At the PBE+D3(BJ) level, Ge2SiN4 [Cc] (+1.5% biaxial strain in the (001) plane, other dimensions held) shows a theoretical smallest direct gap of 2.392 eV.
According to HSE06@PBE, tetragonal Tl2In2IClBr2 [P4mm] has a theoretical smallest direct gap of 2.111 eV.
At the HSE06@PBE level, NiAs-type magnesium telluride shows a theoretical smallest direct gap of 2.825 eV. When MgTe (F-43m) is measured, the band gap is 3.6 eV.
According to GW (G₀W₀@PBE), KMgP [P4/nmm] (-4.5% biaxial strain in the (110) plane, other dimensions held) has a theoretical smallest direct gap of 3.244 eV.
According to HSE06+D3(BJ), trigonal lutetium oxyselenide [P-3m1] has a theoretical smallest direct gap of 3.155 eV.
According to HSE06@PBE, hexagonal Ca3ReH7 [P6_3/mmc] has a theoretical smallest direct gap of 2.417 eV.
At the DFT (LDA) level, orthorhombic SnGeSe2 [Pmc2_1] (-3% uniaxial strain along [100]) shows a theoretical smallest direct gap of 0.625 eV.
According to SCAN, a sheet of In4Se3S has a theoretical smallest direct gap of 1.954 eV.
According to DFT-HSE06, monoclinic HfTi3O8 [C2/m] (+1.5% uniaxial strain along [001]) has a theoretical smallest direct gap of 3.474 eV.
At the WC level, tetragonal hafnium(IV) selenide [P4_2/nmc] (remark: doubtful: the gap is so narrow that the bands may be crossed or inverted) shows a theoretical smallest direct gap of 0.142 eV. In the lab, HfSe2 (1T, P-3m1) shows a smallest direct gap of 2.02 eV (reflectivity).
At the RPBE level, AlTaO4 [P-4m2] shows a theoretical smallest direct gap of 3.197 eV.
At the DFT-HSE06 level, orthorhombic KInOS [Pmm2] shows a theoretical smallest direct gap of 1.438 eV.
At the PBE0@PBE level, monoclinic Mg3Zn3S4Se2 [Cm] (on the lattice of Mg3Cd3S4Se2) shows a theoretical smallest direct gap of 2.968 eV.
At the HSE06+D3(BJ) level, monoclinic GeSi2N4 [Pm] (+2% uniaxial strain along [010], other dimensions held) shows a theoretical smallest direct gap of 5.340 eV.
According to GLLB-SC, orthorhombic SnGeO4 [Cmmm] has a theoretical smallest direct gap of 2.983 eV.
At the HSE06@PBE level, monoclinic Mg2Cd3STe4 [Cm] (-2.4% uniaxial strain along [010]) shows a theoretical smallest direct gap of 1.714 eV.